Crystal & Space group & System & experiment & Theory & Remark & Result \\
\hline
inverse perovskite La3InN & - & +4.5% (001) biaxial strain, out-of-plane dimension fixed & - & DFT-r2SCAN & - & lowest optical phonon at the zone centre (negative if imaginary) 65.50 cm⁻¹ \\
SrRuO3 & Imma & - & SrRuO3 (Pnma): ordered moment = 1.4 μB (for Ru, neutron powder diffraction) & DFT-r2SCAN & - & density of states within about 0.2 eV of the Fermi level 0.243 states/eV per atom; spin polarisation near the Fermi level -98.46 %; largest spin moment on one atom 1.427 μB \\
Sn3Ta2SSe9 & P3m1 & - & - & rev-vdW-DF2 & - & volume 24.1 Å³ per atom \\
Ca3Au2AgTl3 & P-62m & - & - & DFT-r2SCAN & doubtful & density of states within about 0.2 eV of the Fermi level 0.516 states/eV per atom \\